Relaxed structures from a DFT study of interstitial K in Sc2O3 (Ia-3)

They can include metastable forms and reference structures, such as a clean host or a free molecule. Learned potentials proposed many of the starting structures, and made any amorphous part.

A periodic cell (KO96Sc64, charge +1), relaxed in r2SCAN:
161
Lattice="-9.8336 -9.8336 0 -9.8336 0 -9.8336 0 -9.8336 -9.8336" pbc="T T T"
O -11.158 -11.192 -18.712
O -16.056 -15.691 -18.276
O -13.797 -13.426 -18.309
Sc -12.752 -14.984 -17.385
Sc -11.891 -9.818 -17.186
Sc -9.829 -7.366 -16.856
Sc -14.767 -12.314 -16.808
K -11.335 -13.247 -16.252
O -13.834 -16.168 -16.074
O -16.074 -13.818 -16.143
O -10.581 -11.062 -16.098
O -13.392 -10.789 -16.073
O -8.524 -8.878 -16.144
O -15.68 -18.276 -16.032
O -18.274 -16.038 -15.689
O -11.227 -8.51 -15.682
O -13.522 -13.404 -15.499
Sc -12.305 -16.863 -14.757
Sc -14.795 -14.767 -14.736
Sc -17.218 -12.645 -14.745
Sc -9.82 -9.789 -14.734
Sc -7.376 -7.726 -14.739
Sc -12.471 -11.834 -14.515
O -13.353 -18.387 -13.81
O -16.163 -16.057 -13.785
O -11.23 -13.446 -13.796
O -8.45 -11.117 -13.796
O -13.36 -8.529 -13.809
O -10.776 -16.157 -13.455
O -10.773 -6.311 -13.463
O -13.468 -15.706 -13.366
O -18.38 -13.812 -13.356
O -15.706 -13.358 -13.44
O -13.91 -11.148 -13.382
O -6.196 -8.907 -13.352
O -8.869 -8.422 -13.444
O -8.539 -13.809 -13.343
O -11.159 -10.75 -13.333
Sc -14.748 -17.222 -12.631
Sc -9.841 -12.28 -12.637
Sc -16.859 -14.761 -12.292
Sc -11.958 -14.752 -12.288
Sc -7.714 -9.836 -12.279
Sc -2.813 -9.846 -12.291
Sc -11.94 -4.922 -12.301
Sc -12.667 -9.784 -12.244
Sc -9.836 -17.21 -11.935
Sc -14.778 -12.309 -11.905
Sc -4.912 -12.289 -11.936
Sc -9.823 -7.375 -11.942
O -11.127 -18.726 -11.237
O -8.552 -15.685 -11.237
O -13.465 -13.81 -11.231
O -16.039 -10.756 -11.237
O -6.194 -10.774 -11.212
O -11.116 -8.904 -11.224
O -8.527 -5.882 -11.245
O -10.765 -3.523 -11.157
O -10.777 -13.356 -11.124
O -18.725 -11.224 -11.139
O -8.893 -11.231 -11.114
O -3.975 -8.455 -11.111
O -13.827 -8.43 -11.123
O -5.842 -6.315 -11.111
O -11.235 -16.04 -10.776
O -16.141 -13.467 -10.762
O -6.321 -13.457 -10.773
O -13.359 -11.119 -10.756
O -3.504 -11.14 -10.758
O -8.435 -8.556 -10.76
O -11.227 -6.226 -10.789
Sc -4.973 -14.74 -9.858
Sc -17.161 -11.917 -9.883
Sc -12.274 -7.761 -9.86
Sc -9.818 -4.931 -9.877
Sc -7.396 -16.849 -9.838
Sc -9.842 -14.744 -9.836
Sc -12.289 -12.641 -9.828
Sc -7.375 -11.937 -9.82
Sc -4.897 -9.854 -9.813
Sc -14.745 -9.839 -9.828
Sc -9.823 -9.841 -9.827
Sc -2.461 -7.731 -9.828
Sc -7.363 -7.036 -9.831
Sc -4.911 -4.928 -9.826
Sc -12.269 -2.86 -9.849
O -13.437 -6.285 -8.991
O -8.446 -13.461 -8.899
O -11.226 -11.119 -8.894
O -6.297 -8.556 -8.892
O -16.155 -8.544 -8.91
O -3.517 -6.212 -8.896
O -8.417 -3.592 -8.916
O -8.909 -16.145 -8.554
O -0.928 -8.456 -8.552
O -8.88 -6.301 -8.551
O -11.183 -4.169 -8.605
O -13.813 -13.359 -8.547
O -15.674 -11.224 -8.547
O -5.842 -11.246 -8.527
O -10.775 -8.436 -8.547
O -8.465 -0.842 -8.52
O -11.125 -13.809 -8.441
O -8.54 -10.773 -8.433
O -13.465 -8.911 -8.442
O -3.612 -8.91 -8.42
O -6.198 -5.857 -8.435
Sc -9.599 -2.28 -7.834
Sc -9.838 -12.294 -7.725
Sc -14.801 -7.423 -7.749
Sc -4.905 -7.376 -7.73
Sc -7.745 -14.748 -7.377
Sc -16.822 -9.806 -7.357
Sc -11.944 -9.838 -7.371
Sc -7.021 -9.838 -7.378
Sc -7.722 -4.91 -7.387
Sc -2.81 -4.913 -7.373
Sc -9.833 -7.378 -7.041
Sc -4.913 -2.461 -7.026
O -13.464 -10.773 -6.308
O -8.545 -8.891 -6.319
O -11.138 -5.869 -6.312
O -1.287 -5.844 -6.315
O -6.208 -3.973 -6.31
O -8.906 -13.352 -6.204
O -10.774 -11.225 -6.206
O -5.857 -8.43 -6.21
O -3.983 -6.305 -6.207
O -8.88 -3.521 -6.22
O -11.228 -8.542 -5.86
O -8.427 -6.213 -5.858
O -3.525 -3.626 -5.857
O -6.316 -1.286 -5.857
O -6.295 -11.115 -5.844
Sc -12.291 -11.941 -4.92
Sc -9.84 -9.831 -4.925
Sc -4.942 -9.778 -4.927
Sc -7.375 -7.733 -4.919
Sc -2.46 -7.006 -4.919
Sc -4.92 -4.908 -4.923
Sc 0 -4.917 -4.917
Sc -7.372 -2.793 -4.915
Sc -4.91 -0.007 -4.906
Sc -9.726 -5.024 -4.809
O -8.44 -11.114 -3.991
O -6.321 -6.198 -3.982
O -1.398 -3.629 -3.989
O -8.9 -8.43 -3.636
O -5.86 -3.515 -3.626
O -3.979 -1.401 -3.622
O -11.123 -10.767 -3.527
O -6.213 -8.878 -3.526
O -3.636 -5.843 -3.523
Sc -9.836 -12.29 -2.827
Sc -4.92 -7.354 -2.817
Sc -7.734 -9.83 -2.479
Sc -7.018 -4.914 -2.457
O -3.636 -3.99 -1.378
O -5.871 -6.307 -1.295
O -8.442 -8.538 -0.956
Sc -9.844 -9.808 -0.056

A periodic cell (KO96Sc64, charge -1), relaxed in r2SCAN:
161
Lattice="-9.8336 -9.8336 0 -9.8336 0 -9.8336 0 -9.8336 -9.8336" pbc="T T T"
K -18.585 -18.583 -18.583
O -11.282 -11.133 -18.617
O -13.814 -13.348 -18.383
O -16.029 -15.661 -18.304
Sc -12.643 -14.734 -17.234
Sc -11.985 -9.789 -17.189
Sc -14.756 -12.3 -16.874
Sc -9.953 -7.254 -16.734
O -16.046 -13.821 -16.142
O -13.477 -10.773 -16.138
O -8.521 -8.91 -16.123
O -15.659 -18.305 -16.03
O -13.82 -16.143 -16.048
O -10.78 -11.218 -16.016
O -18.303 -16.03 -15.66
O -13.36 -13.463 -15.696
O -11.223 -8.522 -15.617
Sc -12.298 -16.875 -14.757
Sc -14.751 -14.754 -14.753
Sc -12.299 -11.943 -14.756
Sc -9.829 -9.843 -14.753
Sc -17.232 -12.645 -14.733
Sc -7.372 -7.738 -14.747
Sc -9.828 -4.866 -14.694
O -13.346 -18.383 -13.816
O -16.141 -16.048 -13.821
O -11.234 -13.466 -13.822
O -8.443 -11.14 -13.826
O -13.369 -8.552 -13.819
O -10.771 -16.138 -13.478
O -15.693 -13.362 -13.462
O -13.82 -11.236 -13.466
O -8.895 -8.444 -13.467
O -10.776 -6.313 -13.459
O -13.46 -15.696 -13.362
O -8.55 -13.821 -13.37
O -11.127 -10.781 -13.353
O -6.206 -8.906 -13.358
O -18.381 -13.817 -13.347
Sc -9.846 -12.302 -12.654
Sc -14.732 -17.234 -12.644
Sc -16.872 -14.758 -12.3
Sc -11.941 -14.756 -12.3
Sc -12.652 -9.849 -12.301
Sc -7.742 -9.846 -12.303
Sc -11.931 -4.943 -12.285
Sc -2.774 -9.965 -12.219
Sc -9.787 -17.189 -11.986
Sc -14.754 -12.302 -11.943
Sc -4.941 -12.286 -11.932
Sc -9.841 -7.396 -11.946
O -11.131 -18.618 -11.282
O -8.52 -15.619 -11.224
O -13.464 -13.823 -11.235
O -16.014 -10.782 -11.219
O -6.257 -10.777 -11.241
O -11.135 -8.919 -11.239
O -8.544 -5.897 -11.242
O -10.778 -13.353 -11.128
O -18.614 -11.285 -11.135
O -8.917 -11.24 -11.137
O -3.996 -8.47 -11.124
O -13.825 -8.445 -11.138
O -5.851 -6.325 -11.131
O -10.705 -3.673 -11.148
O -11.217 -16.017 -10.782
O -16.136 -13.479 -10.773
O -6.311 -13.459 -10.777
O -13.351 -11.129 -10.78
O -8.452 -8.568 -10.784
O -11.24 -6.259 -10.777
O -3.672 -11.149 -10.706
Sc -7.253 -16.736 -9.954
Sc -12.218 -2.775 -9.965
Sc -7.384 -7.041 -9.851
Sc -4.932 -4.93 -9.851
Sc -9.841 -14.754 -9.83
Sc -4.864 -14.694 -9.829
Sc -12.299 -12.654 -9.848
Sc -17.187 -11.987 -9.789
Sc -7.394 -11.946 -9.842
Sc -14.752 -9.831 -9.842
Sc -9.846 -9.847 -9.847
Sc -4.964 -9.829 -9.838
Sc -12.302 -7.744 -9.845
Sc -2.501 -7.684 -9.845
Sc -9.837 -4.965 -9.828
O -8.442 -13.468 -8.895
O -11.239 -11.137 -8.918
O -16.123 -8.523 -8.909
O -6.36 -8.548 -8.888
O -13.357 -6.209 -8.906
O -3.554 -6.2 -8.902
O -8.435 -3.71 -8.913
O -13.818 -13.37 -8.552
O -10.782 -8.454 -8.567
O -8.909 -16.123 -8.522
O -15.618 -11.225 -8.522
O -5.896 -11.243 -8.545
O -8.566 -10.784 -8.454
O -8.887 -6.362 -8.548
O -6.214 -5.863 -8.454
O -11.124 -3.997 -8.469
O -11.138 -13.827 -8.445
O -13.467 -8.897 -8.443
O -3.709 -8.915 -8.436
O -1.181 -8.27 -8.423
O -8.425 -1.18 -8.275
Sc -9.844 -12.304 -7.743
Sc -14.746 -7.374 -7.737
Sc -4.945 -7.392 -7.732
Sc -9.844 -2.503 -7.684
Sc -7.736 -14.748 -7.373
Sc -7.04 -9.851 -7.385
Sc -11.945 -9.843 -7.395
Sc -7.732 -4.947 -7.391
Sc -2.835 -4.922 -7.39
Sc -16.734 -9.954 -7.255
Sc -9.849 -7.386 -7.041
Sc -4.886 -2.493 -7.011
O -8.547 -8.889 -6.361
O -10.776 -11.242 -6.258
O -13.458 -10.779 -6.313
O -11.129 -5.853 -6.325
O -1.331 -5.79 -6.251
O -6.211 -3.995 -6.321
O -8.904 -13.359 -6.208
O -5.861 -8.454 -6.215
O -3.993 -6.323 -6.212
O -8.901 -3.555 -6.199
O -6.323 -11.132 -5.853
O -11.241 -8.546 -5.897
O -8.452 -6.216 -5.863
O -3.527 -3.645 -5.864
O -6.251 -1.333 -5.791
Sc -9.827 -9.84 -4.965
Sc -12.284 -11.933 -4.943
Sc -4.928 -9.852 -4.933
Sc -14.693 -9.83 -4.866
Sc -7.39 -7.733 -4.945
Sc -2.491 -7.011 -4.886
Sc -9.85 -4.934 -4.929
Sc -4.924 -4.926 -4.925
Sc -7.389 -2.838 -4.922
O -8.468 -11.125 -3.998
O -6.321 -6.213 -3.994
O -1.426 -3.614 -3.968
O -11.147 -10.707 -3.672
O -8.912 -8.437 -3.71
O -6.198 -8.902 -3.555
O -5.863 -3.528 -3.644
O -3.966 -1.428 -3.613
O -3.643 -5.865 -3.528
Sc -9.964 -12.22 -2.775
Sc -4.92 -7.391 -2.836
Sc -7.682 -9.846 -2.503
Sc -7.009 -4.887 -2.492
O -3.612 -3.968 -1.427
O -5.789 -6.252 -1.332
O -8.271 -8.426 -1.18
Sc -0.426 -0.431 -0.43

A periodic cell (KO96Sc64, atomic moments summing to 0.7 μB), relaxed in r2SCAN:
161
Lattice="-9.8336 -9.8336 0 -9.8336 0 -9.8336 0 -9.8336 -9.8336" pbc="T T T"
O -11.164 -11.173 -18.759
O -16.049 -15.685 -18.27
O -13.793 -13.396 -18.333
Sc -12.741 -14.914 -17.291
Sc -11.87 -9.833 -17.169
Sc -9.827 -7.362 -16.853
Sc -14.762 -12.312 -16.819
O -10.337 -10.92 -16.283
K -11.338 -13.002 -16.184
O -13.831 -16.198 -16.055
O -16.082 -13.812 -16.14
O -8.514 -8.838 -16.14
O -15.677 -18.278 -16.03
O -13.343 -10.88 -16.024
O -18.271 -16.022 -15.68
O -11.241 -8.5 -15.673
O -13.512 -13.533 -15.605
Sc -12.312 -16.868 -14.737
Sc -14.812 -14.796 -14.721
Sc -17.209 -12.634 -14.741
Sc -9.854 -9.801 -14.739
Sc -4.919 -9.839 -14.735
Sc -7.385 -7.729 -14.738
Sc -12.691 -12.09 -14.269
O -13.361 -18.397 -13.797
O -16.179 -16.069 -13.763
O -11.187 -13.514 -13.799
O -8.475 -11.119 -13.788
O -13.351 -8.491 -13.809
O -15.718 -13.375 -13.456
O -10.769 -6.298 -13.452
O -10.786 -16.176 -13.448
O -11.235 -10.833 -13.39
O -8.882 -8.426 -13.442
O -13.489 -15.734 -13.346
O -18.382 -13.805 -13.346
O -8.538 -13.808 -13.348
O -14.063 -11.01 -13.321
O -6.208 -8.918 -13.349
Sc -14.763 -17.235 -12.61
Sc -9.859 -12.29 -12.641
Sc -16.867 -14.761 -12.275
Sc -11.996 -14.73 -12.285
Sc -12.678 -9.777 -12.264
Sc -7.729 -9.84 -12.278
Sc -2.814 -9.845 -12.28
Sc -11.939 -4.911 -12.295
Sc -9.84 -17.202 -11.931
Sc -14.699 -12.369 -11.919
Sc -4.917 -12.285 -11.932
Sc -9.827 -7.374 -11.939
O -11.125 -18.722 -11.232
O -8.55 -15.677 -11.231
O -18.718 -11.221 -11.152
O -16.029 -10.751 -11.228
O -6.205 -10.773 -11.21
O -11.12 -8.903 -11.231
O -8.54 -5.881 -11.229
O -13.456 -13.894 -11.104
O -10.785 -13.35 -11.114
O -8.906 -11.233 -11.114
O -3.974 -8.457 -11.097
O -13.821 -8.423 -11.118
O -5.859 -6.331 -11.09
O -10.762 -3.525 -11.145
O -11.231 -16.045 -10.757
O -16.125 -13.483 -10.77
O -6.313 -13.455 -10.762
O -13.336 -11.133 -10.75
O -3.514 -11.138 -10.757
O -8.445 -8.558 -10.755
O -11.231 -6.216 -10.776
Sc -17.129 -11.916 -9.908
Sc -9.827 -4.929 -9.854
Sc -7.386 -16.848 -9.835
Sc -9.851 -14.746 -9.837
Sc -4.949 -14.74 -9.842
Sc -12.297 -12.655 -9.803
Sc -7.381 -11.938 -9.822
Sc -4.9 -9.854 -9.808
Sc -14.743 -9.848 -9.838
Sc -9.836 -9.844 -9.826
Sc -12.284 -7.745 -9.846
Sc -2.456 -7.729 -9.814
Sc -7.374 -7.045 -9.818
Sc -4.929 -4.94 -9.788
Sc -12.27 -2.849 -9.842
O -8.451 -13.457 -8.896
O -11.227 -11.119 -8.877
O -6.3 -8.565 -8.892
O -16.145 -8.54 -8.904
O -13.404 -6.252 -8.941
O -3.518 -6.224 -8.866
O -8.372 -3.621 -8.945
O -8.903 -16.142 -8.551
O -8.432 -0.851 -8.573
O -13.823 -13.366 -8.505
O -15.657 -11.221 -8.542
O -5.848 -11.249 -8.528
O -10.777 -8.434 -8.544
O -0.924 -8.45 -8.548
O -8.898 -6.307 -8.541
O -11.14 -4.088 -8.537
O -11.125 -13.811 -8.426
O -8.544 -10.772 -8.435
O -13.461 -8.905 -8.443
O -3.615 -8.931 -8.401
O -6.213 -5.886 -8.405
Sc -9.592 -2.313 -7.914
Sc -9.839 -12.29 -7.717
Sc -14.784 -7.414 -7.743
Sc -4.905 -7.385 -7.72
Sc -7.745 -14.741 -7.374
Sc -16.841 -9.802 -7.363
Sc -11.948 -9.833 -7.367
Sc -7.028 -9.838 -7.374
Sc -7.729 -4.915 -7.376
Sc -2.815 -4.912 -7.356
Sc -9.846 -7.369 -7.028
Sc -4.92 -2.454 -7.011
O -13.466 -10.767 -6.298
O -8.554 -8.89 -6.319
O -11.142 -5.825 -6.29
O -1.284 -5.833 -6.305
O -6.215 -3.97 -6.305
O -8.908 -13.343 -6.197
O -10.777 -11.218 -6.198
O -5.872 -8.42 -6.218
O -3.99 -6.299 -6.193
O -8.889 -3.53 -6.238
O -6.283 -11.106 -5.853
O -11.234 -8.532 -5.857
O -8.436 -6.218 -5.857
O -6.329 -1.28 -5.852
O -3.53 -3.62 -5.836
Sc -4.898 -9.762 -4.951
Sc -9.828 -14.74 -4.911
Sc -12.292 -11.936 -4.91
Sc -9.839 -9.822 -4.916
Sc -7.374 -7.729 -4.917
Sc -2.458 -6.984 -4.911
Sc -4.93 -4.898 -4.913
Sc -7.397 -2.791 -4.925
Sc -9.752 -5.026 -4.814
O -8.439 -11.106 -3.996
O -6.327 -6.185 -3.976
O -1.397 -3.622 -3.982
O -8.899 -8.428 -3.635
O -5.871 -3.501 -3.623
O -3.979 -1.4 -3.616
O -11.124 -10.762 -3.521
O -6.209 -8.852 -3.542
O -3.641 -5.824 -3.514
Sc -9.831 -12.283 -2.821
Sc -4.925 -7.349 -2.813
Sc -7.703 -9.827 -2.481
Sc -7.021 -4.902 -2.451
O -3.634 -3.985 -1.38
O -5.863 -6.297 -1.286
O -8.432 -8.531 -0.962
Sc -9.828 -9.8 -0.057

A periodic cell (KO96Sc64, charge -1), relaxed in r2SCAN:
161
Lattice="-9.8336 -9.8336 0 -9.8336 0 -9.8336 0 -9.8336 -9.8336" pbc="T T T"
O -11.219 -11.116 -18.745
O -13.828 -13.363 -18.383
O -16.04 -15.684 -18.263
Sc -12.675 -14.756 -17.209
Sc -11.949 -9.846 -17.214
Sc -14.75 -12.313 -16.852
Sc -9.82 -7.388 -16.853
O -8.523 -8.91 -16.153
O -16.042 -13.839 -16.139
O -10.733 -11.261 -16.056
O -13.434 -10.819 -16.145
O -15.677 -18.282 -16.035
O -13.836 -16.155 -16.027
O -18.259 -16.051 -15.688
O -13.361 -13.48 -15.679
O -11.203 -8.571 -15.692
Sc -9.885 -14.712 -14.782
Sc -12.272 -11.951 -14.766
Sc -9.809 -9.861 -14.771
Sc -7.377 -7.736 -14.751
Sc -12.303 -16.851 -14.743
Sc -14.763 -14.756 -14.74
Sc -17.21 -12.66 -14.749
Sc -14.725 -9.898 -14.725
Sc -4.919 -9.826 -14.724
Sc -9.825 -4.934 -14.749
O -13.362 -18.379 -13.808
O -16.162 -16.043 -13.804
O -11.24 -13.448 -13.795
O -8.415 -11.134 -13.815
O -13.324 -8.589 -13.797
O -10.813 -16.121 -13.458
O -15.691 -13.363 -13.456
O -8.891 -8.454 -13.465
O -10.744 -6.316 -13.459
O -8.559 -13.811 -13.378
O -13.762 -11.28 -13.446
O -11.094 -10.774 -13.367
O -6.207 -8.904 -13.357
O -13.477 -15.69 -13.344
O -18.385 -13.814 -13.339
Sc -14.758 -17.216 -12.652
Sc -9.822 -12.296 -12.641
Sc -16.872 -14.74 -12.273
Sc -11.931 -14.749 -12.296
Sc -12.615 -9.854 -12.291
Sc -7.724 -9.844 -12.286
Sc -2.816 -9.835 -12.283
Sc -11.952 -4.931 -12.297
Sc -9.837 -17.187 -11.968
Sc -14.749 -12.291 -11.938
Sc -4.928 -12.301 -11.937
Sc -9.827 -7.387 -11.939
O -16.04 -10.712 -11.301
O -11.14 -18.702 -11.232
O -8.559 -15.669 -11.222
O -13.444 -13.802 -11.239
O -18.817 -11.081 -11.246
O -6.207 -10.772 -11.22
O -11.105 -8.914 -11.22
O -8.55 -5.877 -11.2
O -10.84 -3.525 -11.164
O -10.772 -13.346 -11.112
O -8.892 -11.232 -11.123
O -13.777 -8.441 -11.117
O -3.991 -8.436 -11.123
O -5.857 -6.317 -11.147
O -11.241 -16.029 -10.766
O -6.317 -13.467 -10.752
O -16.141 -13.419 -10.789
O -13.358 -11.125 -10.764
O -3.525 -11.118 -10.773
O -8.434 -8.552 -10.768
O -11.244 -6.224 -10.792
Sc -17.353 -11.739 -10.089
Sc -14.639 -14.855 -9.919
Sc -9.869 -19.605 -9.844
Sc -7.38 -16.845 -9.836
Sc -9.844 -14.754 -9.829
Sc -12.298 -12.64 -9.819
Sc -7.369 -11.947 -9.829
Sc -14.735 -9.814 -9.838
Sc -9.816 -9.839 -9.829
Sc -4.913 -9.816 -9.806
Sc -12.284 -7.729 -9.837
Sc -2.481 -7.734 -9.815
Sc -7.378 -7.019 -9.81
Sc -9.866 -4.926 -9.818
Sc -12.305 -2.811 -9.846
O -8.766 -3.364 -9.361
O -8.445 -13.469 -8.892
O -11.228 -11.122 -8.893
O -16.136 -8.521 -8.904
O -6.323 -8.547 -8.89
O -13.362 -6.216 -8.896
O -3.498 -6.213 -8.881
O -8.901 -16.146 -8.541
O -13.84 -13.373 -8.532
O -5.85 -11.243 -8.543
O -15.582 -11.13 -8.53
O -10.757 -8.437 -8.546
O -0.941 -8.43 -8.542
O -6.172 -5.819 -8.537
O -8.492 -0.903 -8.508
O -11.129 -13.806 -8.434
O -8.543 -10.793 -8.444
O -13.446 -8.891 -8.432
O -3.618 -8.923 -8.443
O -8.841 -6.273 -8.446
O -11.166 -3.992 -8.431
K -6.697 -3.471 -8.341
Sc -9.833 -2.495 -7.8
Sc -9.829 -12.298 -7.721
Sc -14.75 -7.371 -7.728
Sc -5.017 -7.327 -7.618
Sc -7.729 -14.757 -7.377
Sc -6.999 -9.864 -7.371
Sc -16.815 -9.826 -7.397
Sc -11.915 -9.822 -7.379
Sc -2.791 -4.935 -7.354
Sc -9.864 -7.398 -6.987
Sc -7.541 -5.408 -6.989
Sc -4.759 -2.395 -6.922
O -13.413 -10.73 -6.267
O -8.521 -8.927 -6.331
O -11.171 -5.854 -6.321
O -1.25 -5.866 -6.309
O -8.796 -3.614 -6.313
O -8.896 -13.369 -6.203
O -10.76 -11.225 -6.208
O -5.721 -8.642 -6.223
O -3.877 -6.341 -6.186
O -6.133 -4.007 -6.177
O -11.235 -8.546 -5.851
O -6.272 -1.315 -5.87
O -6.298 -11.185 -5.843
O -3.471 -3.625 -5.845
O -8.662 -6.343 -5.607
Sc -7.234 -7.712 -5.041
Sc -12.258 -11.936 -4.893
Sc -9.807 -9.818 -4.923
Sc -2.427 -7.063 -4.9
Sc -4.94 -5.032 -4.918
Sc -7.351 -2.841 -4.905
O -8.442 -11.126 -4.014
O -1.385 -3.64 -3.997
O -6.307 -6.226 -3.881
O -8.935 -8.443 -3.632
O -5.86 -3.537 -3.591
O -3.982 -1.397 -3.625
O -11.129 -10.769 -3.527
O -6.169 -8.9 -3.549
O -3.605 -5.917 -3.498
Sc -9.865 -12.301 -2.83
Sc -4.903 -7.397 -2.787
Sc -7.747 -9.741 -2.558
Sc -7.029 -4.923 -2.452
O -3.648 -3.99 -1.397
O -5.851 -6.324 -1.261
O -8.441 -8.512 -0.948
Sc -4.923 -4.922 -0.003

A periodic cell (KO48Sc32, charge +1), relaxed in HSE06:
81
Lattice="0 0 -9.8336 0 9.8336 0 9.8336 0 0" pbc="T T T"
Sc 4.928 9.819 -9.821
O 6.218 3.549 -8.994
O 3.522 1.293 -8.911
O 1.395 6.262 -8.926
O 8.509 8.483 -8.889
O 8.887 1.388 -8.565
O 0.934 3.548 -8.566
O 8.461 5.673 -8.626
O 3.603 3.981 -8.459
O 5.858 6.239 -8.485
O 3.995 8.44 -8.541
O 1.367 8.996 -8.531
O 6.207 0.92 -8.442
Sc 4.863 2.419 -7.764
Sc 0.227 7.573 -7.843
Sc 6.907 4.69 -7.571
Sc 2.833 0.033 -7.375
Sc 7.764 0.024 -7.361
Sc 2.084 4.937 -7.399
Sc 9.829 2.472 -7.053
Sc 4.891 7.359 -6.984
K 8.316 6.433 -6.434
O 1.303 0.976 -6.32
O 5.824 3.521 -6.262
O 8.514 3.977 -6.326
O 3.577 5.864 -6.315
O 9.077 8.627 -6.288
O 3.971 1.401 -6.218
O 0.939 6.328 -6.236
O 6.266 8.888 -6.24
O 8.435 1.337 -5.866
O 1.383 3.636 -5.867
O 3.527 8.565 -5.862
O 6.124 6.285 -5.676
Sc 4.885 0.061 -4.922
Sc 9.83 0.054 -4.924
Sc 2.447 2.116 -4.919
Sc 7.351 2.83 -4.939
Sc 4.861 4.925 -4.92
Sc 2.445 7.051 -4.919
Sc 0.091 4.824 -4.825
Sc 7.175 7.841 -4.688
O 6.291 1.312 -3.982
O 3.489 3.63 -3.966
O 8.42 6.235 -3.977
O 1.368 8.565 -3.982
O 0.949 1.428 -3.63
O 8.882 3.532 -3.637
O 3.941 6.319 -3.612
O 3.617 0.958 -3.542
O 6.184 3.982 -3.549
O 1.28 5.867 -3.533
O 5.753 8.53 -3.549
O 8.486 8.924 -3.522
Sc 4.903 2.477 -2.814
Sc 9.811 7.397 -2.831
Sc 2.101 0.016 -2.479
Sc 2.799 4.919 -2.468
Sc 7.699 4.919 -2.471
Sc 6.984 0.053 -2.419
Sc 9.828 2.469 -2.115
Sc 4.883 7.375 -2.082
O 8.53 0.943 -1.401
O 1.285 3.966 -1.428
O 6.185 5.862 -1.389
O 3.622 8.91 -1.396
O 5.838 1.394 -1.292
O 3.957 3.541 -1.3
O 8.884 6.315 -1.338
O 0.934 8.459 -1.313
O 1.372 1.299 -0.959
O 8.428 3.612 -0.975
O 3.514 6.218 -0.944
O 6.308 8.541 -0.921
Sc 9.827 0.031 -0.061
Sc 9.823 4.919 -0.055
Sc 2.496 7.766 -0.054
Sc 7.374 2.082 -0.031
Sc 2.437 2.813 -0.015
Sc 4.855 4.921 -0.032
Sc 7.39 6.984 -0.024

A periodic cell (KO48Sc32, charge -1), relaxed in HSE06:
81
Lattice="0 0 -9.8336 0 9.8336 0 9.8336 0 0" pbc="T T T"
Sc 0.003 4.884 -9.815
Sc 4.97 4.98 -9.831
Sc 2.474 7.697 -9.783
O 3.52 1.334 -8.894
O 6.291 3.648 -8.898
O 1.405 6.138 -8.898
K 1.07 1.074 -8.768
O 8.391 8.538 -8.799
O 0.947 3.521 -8.504
O 3.642 4.014 -8.48
O 8.543 5.844 -8.463
O 5.855 6.311 -8.534
O 4.025 8.451 -8.504
O 6.138 0.94 -8.435
O 8.651 1.571 -8.427
O 1.407 8.653 -8.274
Sc 4.908 2.46 -7.733
Sc 0 7.34 -7.686
Sc 7.697 0.058 -7.365
Sc 2.107 4.908 -7.378
Sc 7.012 4.948 -7.403
Sc 2.937 9.716 -7.249
Sc 4.959 7.349 -7.012
Sc 9.716 2.592 -6.901
O 1.335 0.945 -6.32
O 3.627 5.849 -6.303
O 6.214 8.906 -6.29
O 4.014 1.359 -6.199
O 5.849 3.536 -6.213
O 8.51 4.055 -6.25
O 0.941 6.291 -6.191
O 8.895 8.46 -6.231
O 6.312 6.211 -5.86
O 8.453 1.336 -5.813
O 1.36 3.641 -5.825
O 3.589 8.509 -5.785
Sc 0.024 0.002 -4.955
Sc 4.98 0.008 -4.87
Sc 2.462 2.106 -4.931
Sc 7.349 2.826 -4.881
Sc 4.92 4.919 -4.92
Sc 0.009 4.969 -4.859
Sc 2.437 7.012 -4.891
Sc 7.392 7.752 -4.939
O 6.311 1.305 -3.985
O 3.537 3.626 -3.991
O 8.423 6.235 -3.964
O 1.376 8.543 -3.996
O 0.941 1.404 -3.701
O 8.528 8.967 -3.671
O 8.907 3.548 -3.626
O 3.98 6.311 -3.628
O 5.877 8.423 -3.604
O 3.649 0.941 -3.549
O 6.211 3.979 -3.528
O 1.306 5.854 -3.529
Sc 4.948 2.436 -2.827
Sc 9.695 7.458 -2.767
Sc 2.827 4.958 -2.49
Sc 2.155 9.832 -2.5
Sc 7.753 4.899 -2.447
Sc 7.074 9.694 -2.379
Sc 0.059 2.473 -2.141
Sc 4.901 7.392 -2.088
O 8.54 1.039 -1.445
O 1.337 4.024 -1.386
O 6.236 5.875 -1.417
O 3.61 8.894 -1.38
O 5.845 1.375 -1.296
O 4.056 3.589 -1.329
O 8.968 6.166 -1.312
O 1.041 8.391 -1.303
O 1.571 1.409 -1.188
O 8.461 3.608 -0.945
O 3.55 6.213 -0.933
O 6.168 8.527 -0.871
Sc 9.395 9.39 -0.446
Sc 2.593 2.937 -0.123
Sc 7.46 7.072 -0.146
Sc 4.885 0.023 -0.004
Sc 7.341 2.153 -0.006
